Computed values

When MoCu2Ni in P4/mmm is calculated with MACE-MPA-0 (machine-learned potential) (remark: doubtful: it relaxed to a cell whose proportions differ from the given one's by over 8%), the bulk modulus is 156 GPa.
Experiment gives unstrained BeO (P63mc) a volume of 6.90 Å³/atom (diffraction). When α-BeO (uniaxial strain ε = -2.25% along [0001]) is calculated with WC, the volume is 6.8 Å³/atom.
We ran optB88-vdW on ordered W1.5Mo0.5Ru in Cmmm (remark: doubtful: it includes the strain energy of another functional's geometry) and found that its energy of formation is 0.17 eV/atom.
When InPO4 in I4_1/amd is calculated with DFT (r2SCAN), the elastic constant C33 is 415.8 GPa, the elastic constant C44 is 76.86 GPa, the highest zone-centre vibration of the computed cell is 1048 cm⁻¹, the Poisson's ratio (Hill average) is 0.316, the longitudinal speed of sound in a polycrystal is 6.940 km/s and the transverse speed of sound in a polycrystal is 3.599 km/s.
Experiment gives unstrained SiC (3C (zinc blende), F-43m) a highest zone-centre phonon of 797.5 cm⁻¹ (292 K, FTIR reflectance). When SiC in P3m1 (+3% isotropic strain within the (11-20) plane) is calculated with DFT-LDA (remark: without LO-TO splitting), the top optical phonon is 869 cm-1.
When Ga2AlBP4 in Amm2 is calculated with HLE16, the mean electronic relative permittivity is 8.332 and the long-wavelength refractive index (mean over directions) is 2.887.
We ran DFT (r2SCAN) on Na2Li2SnO4 in C2/m and found that its energy of formation is -1.92 eV/atom.
We ran DFT (PBEsol) on Nb6VPt in Pm-3 and found that its Poisson's ratio (Hill average) is 0.330, its longitudinal speed of sound in a polycrystal is 5.607 km/s, its transverse speed of sound in a polycrystal is 2.827 km/s and its elastic Debye temperature is 368.1 K.
We ran hybrid DFT (HSE06) on SnSiS2Se2 in C2 and found that its computed band gap is 2.92 eV.
When MgSc2Pd3 in P4/mmm (+3.6% strain along [110], no Poisson relaxation) is calculated with mBEEF (remark: doubtful), the density of states within about 0.2 eV of the Fermi level is 0.466 states/eV per atom.
When CaNiF6 in R-3 (uniaxial strain ε = +4.5% along [1-100]) is calculated with DFT (PBEsol), the volume is 13.4 Å³/atom.
We ran AM05 on Ti2TaAl3 in P2/m and found that its density of states within about 0.4 eV of the Fermi level is 0.709 states/eV per atom.
When ordered Ba0.75Ca0.25Si2 in R32 is calculated with MACE-MPA-0 (machine-learned potential), the transverse speed of sound in a polycrystal is 2.346 km/s and the elastic Debye temperature is 270.4 K.
When MgCdGa4O8 in F-43m is calculated with DFT (PBEsol), the bulk modulus is 173 GPa.
When InAl3As2Sb2 in R3m (on the lattice of InAl3P2Sb2) is calculated with hybrid DFT (HSE06), the lowest optical phonon at the zone centre (negative if imaginary) is 38.35 cm⁻¹.
When Sr2Bi2O7 in Imma (-1.6% uniaxial strain along [001]) is calculated with hybrid DFT (HSE06), the longest distance from O to its first shell of neighbours is 2.132 Å and the mean transverse strain is 0.396 %.